| Crystal | Symmetry | System | Method | Result | observed |
|---|---|---|---|---|---|
| PtNiGeSi | Pm | - | PBEsol | lattice constant a 5.423 Å; lattice constant b 3.494 Å; lattice constant c 5.913 Å; density 10.51 g/cm³; mean distance to the nearest neighbour 2.354 Å; β of the conventional cell 90.12 ° | - |
| hexagonal AsPtSr | P6_3/mmc | -3.6% uniaxial strain along [1-100] | PBE | lattice constant a 4.202 Å; lattice constant c 9.172 Å; density 8.247 g/cm³; mean distance to the nearest neighbour 2.724 Å; shortest distance from As to its first shell of neighbours 2.442 Å; longest distance from As to its first shell of neighbours 2.470 Å | unstrained AsPtSr (P63/mmc): a = 4.245, c = 8.951 Å (single crystal, 298 K, single-crystal X-ray diffraction) |
| antifluorite rubidium sulfide | Fm-3m | at 1.5 GPa | PBE | lattice constant a 7.629 Å; density 3.036 g/cm³; mean distance to the nearest neighbour 3.304 Å; shortest distance from S to its first shell of neighbours 3.304 Å; longest distance from S to its first shell of neighbours 3.304 Å; change in volume -7.673 % | Rb2S (Fm-3m) at ambient pressure: density = 2.91 g/cm³ (293 K); Rb2S (antifluorite, Fm-3m) at ambient pressure: a = 7.65 Å |
| La3Si2N3O4 | Immm | +1.5% biaxial strain in the (001) plane | PBE | lattice constant a 3.696 Å; lattice constant b 3.783 Å; lattice constant c 21.00 Å; density 6.547 g/cm³; mean distance to the nearest neighbour 2.111 Å; shortest distance from Si to its first shell of neighbours 1.770 Å | - |
| rhombohedral Ni3PtSi4 | R3 | - | PBEsol | lattice constant a 6.502 Å; lattice constant c 7.917 Å; density 8.308 g/cm³; mean distance to the nearest neighbour 2.366 Å; shortest distance from Pt to its first shell of neighbours 2.477 Å; longest distance from Pt to its first shell of neighbours 2.841 Å | - |
| Fe3PtNi8 | Pmmm | -3% biaxial strain in the (100) plane | PBEsol | lattice constant a 3.660 Å; lattice constant b 3.436 Å; lattice constant c 10.27 Å; density 10.71 g/cm³; mean distance to the nearest neighbour 2.405 Å; shortest distance from Ni to its first shell of neighbours 2.377 Å | - |
| monoclinic NbO6RuSr2 | C2/m | -0.8% biaxial strain in the (001) plane | PBEsol | lattice constant a 9.604 Å; lattice constant b 5.534 Å; lattice constant c 5.638 Å; density 6.298 g/cm³; mean distance to the nearest neighbour 2.095 Å; shortest distance from Sr to its first shell of neighbours 2.577 Å | - |
| Sb4STe5 | Pm | - | PBE+D3(BJ) | lattice constant a 7.280 Å; lattice constant b 4.209 Å; lattice constant c 10.17 Å; density 6.339 g/cm³; mean distance to the nearest neighbour 2.913 Å; β of the conventional cell 103.4 ° | - |
| monoclinic HfZrO4 (HZO) | Pc | -0.5% biaxial strain in the (001) plane | PBEsol | lattice constant a 5.007 Å; lattice constant b 5.211 Å; lattice constant c 5.070 Å; density 8.377 g/cm³; mean distance to the nearest neighbour 2.060 Å; shortest distance from O to its first shell of neighbours 2.025 Å | - |
| trigonal GaInSb2 | P3m1 | - | PBE | lattice constant a 4.533 Å; lattice constant c 7.476 Å; density 5.343 g/cm³; mean distance to the nearest neighbour 2.745 Å; shortest distance from Ga to another atom 2.704 Å | - |
| rhombohedral Co6Ni6Tb2V5 | R-3m | - | PBE | lattice constant a 8.315 Å; lattice constant c 12.52 Å | - |
| monoclinic GeNi2Pt2Si3 | Pm | +2% biaxial strain in the (100) plane | PBE | lattice constant a 5.358 Å; lattice constant b 3.572 Å; lattice constant c 6.062 Å; density 9.512 g/cm³; mean distance to the nearest neighbour 2.367 Å; shortest distance from Pt to its first shell of neighbours 2.373 Å | - |
| hexagonal Mn4O8Sc | P6_3mc | - | PBE+U | lattice constant a 5.999 Å; lattice constant c 9.514 Å | - |
| tetragonal KO6Ti2Y | P4/mmm | at 1.5 GPa | PBE | lattice constant a 3.889 Å; lattice constant c 7.751 Å; density 4.530 g/cm³; mean distance to the nearest neighbour 2.090 Å; shortest distance from Ti to its first shell of neighbours 1.928 Å; longest distance from Ti to its first shell of neighbours 1.960 Å | - |
| hexagonal Nb4OP2 | P-6m2 | at 2 GPa | PBEsol | lattice constant a 3.462 Å; lattice constant c 10.26 Å; density 7.009 g/cm³; mean distance to the nearest neighbour 2.249 Å; shortest distance from O to its first shell of neighbours 1.999 Å; longest distance from O to its first shell of neighbours 2.140 Å | - |
| orthorhombic MoNb2W | Pmm2 | at 8 GPa | PBE | lattice constant a 3.192 Å; lattice constant b 4.517 Å; lattice constant c 9.064 Å; density 11.83 g/cm³; mean distance to the nearest neighbour 2.746 Å; shortest distance from W to its first shell of neighbours 2.755 Å | - |
| Ga3AlAs4 | Pm | -2% biaxial strain in the (001) plane | PBEsol | lattice constant a 6.801 Å; lattice constant b 3.935 Å; lattice constant c 13.33 Å; density 4.989 g/cm³; mean distance to the nearest neighbour 2.428 Å; shortest distance from Ga to its first shell of neighbours 2.428 Å | - |
| orthorhombic Al2LaLuO6 | Pmma | -3.6% biaxial strain in the (010) plane | PBE | lattice constant a 7.251 Å; lattice constant b 5.423 Å; lattice constant c 5.139 Å; density 7.623 g/cm³; mean distance to the nearest neighbour 1.943 Å; shortest distance from Lu to its first shell of neighbours 2.181 Å | - |
| hexagonal K6MnNa3Sb4 | P6_3/mmc | - | PBE | lattice constant a 10.25 Å; lattice constant c 10.65 Å | - |
| tetragonal Hf2KLaO6 | P4/mmm | - | PBEsol | lattice constant a 4.061 Å; lattice constant c 8.219 Å; density 7.730 g/cm³; mean distance to the nearest neighbour 2.196 Å | - |
| GeSiO4 | P63 | -1.5% uniaxial strain along [0001] | PBEsol | lattice constant a 5.105 Å; lattice constant c 8.773 Å; density 2.763 g/cm³; mean distance to the nearest neighbour 1.633 Å; shortest distance from Ge to its first shell of neighbours 1.715 Å; longest distance from Ge to its first shell of neighbours 1.738 Å | - |
| Pb8Se7Te | C2/m | +2% biaxial strain in the (100) plane | r2SCAN | lattice constant a 15.00 Å; lattice constant b 8.973 Å; lattice constant c 7.778 Å; density 7.904 g/cm³; mean distance to the nearest neighbour 3.110 Å; shortest distance from Te to its first shell of neighbours 3.215 Å | - |
| monoclinic CoIn2MnO6 | P2_1/c | - | PBE+U | lattice constant a 5.179 Å; lattice constant b 5.388 Å; lattice constant c 9.407 Å; β of the conventional cell 122.8 ° | - |
| double perovskite Ba2LiO6Os | - | - | PBE | lattice constant a 8.200 Å; density 6.841 g/cm³; mean distance to the nearest neighbour 2.139 Å; shortest distance from O to its first shell of neighbours 1.914 Å; longest distance from O to its first shell of neighbours 1.914 Å | a = 8.101 Å (time-of-flight neutron powder diffraction) |
| tetragonal Cu2ZnSnS4 (CZTS) | I-4 | +0.8% uniaxial strain along [001] | PBE | lattice constant a 5.453 Å; lattice constant c 11.02 Å; density 4.451 g/cm³; mean distance to the nearest neighbour 2.346 Å; shortest distance from Zn to its first shell of neighbours 2.370 Å; longest distance from Zn to its first shell of neighbours 2.370 Å | unstrained Cu2ZnSnS4 (kesterite, I-4): a = 5.434, c = 10.856 Å (single crystal, single-crystal XRD), density = 4.564 g/cm³ (300 K, X-ray) |
| hexagonal manganese antimonide | - | - | r2SCAN | lattice constant a 4.150 Å; lattice constant c 5.806 Å; density 6.777 g/cm³; mean distance to the nearest neighbour 2.801 Å | a = 4.12, c = 5.78 Å (NiAs type, composition may deviate from nominal), density = 6.9 g/cm³ |
| Ta3NbN4O4 | Cm | -3% biaxial strain in the (100) plane | r2SCAN | lattice constant a 13.36 Å; lattice constant b 3.747 Å; lattice constant c 6.539 Å; density 7.956 g/cm³; mean distance to the nearest neighbour 1.928 Å; shortest distance from Nb to its first shell of neighbours 1.904 Å | - |
| trigonal Cl6NiRb2Zn | P-3m1 | - | r2SCAN | lattice constant a 7.007 Å; lattice constant c 5.946 Å; density 3.334 g/cm³; mean distance to the nearest neighbour 2.634 Å | - |
| hexagonal CoPd | P-6m2 | -1.5% uniaxial strain along [0001] | PBEsol | lattice constant a 2.663 Å; lattice constant c 4.123 Å; density 10.84 g/cm³; mean distance to the nearest neighbour 2.572 Å; shortest distance from Pd to its first shell of neighbours 2.572 Å; longest distance from Pd to its first shell of neighbours 2.663 Å | - |
| trigonal CdHgSe2 | P3m1 | -0.75% uniaxial strain along [1-100] | PBE | lattice constant a 4.392 Å; lattice constant c 7.213 Å; density 6.453 g/cm³; mean distance to the nearest neighbour 2.694 Å; shortest distance from Se to its first shell of neighbours 2.686 Å; longest distance from Se to its first shell of neighbours 2.716 Å | - |
| zinc-blende AlAs | F-43m | +0.75% uniaxial strain along [111] | PBEsol | lattice constant a 5.690 Å; density 3.675 g/cm³; mean distance to the nearest neighbour 2.462 Å; shortest distance from As to its first shell of neighbours 2.462 Å; longest distance from As to its first shell of neighbours 2.470 Å; mean transverse strain -0.157 % | unstrained AlAs (F-43m): a = 5.66 Å (298 K), density = 3.7 g/cm³ |
| orthorhombic NiSi4Ti3 | Pmc2_1 | -0.5% biaxial strain in the (001) plane | PBE | lattice constant a 3.629 Å; lattice constant b 9.568 Å; lattice constant c 6.595 Å; density 4.564 g/cm³; mean distance to the nearest neighbour 2.437 Å; shortest distance from Si to its first shell of neighbours 2.376 Å | - |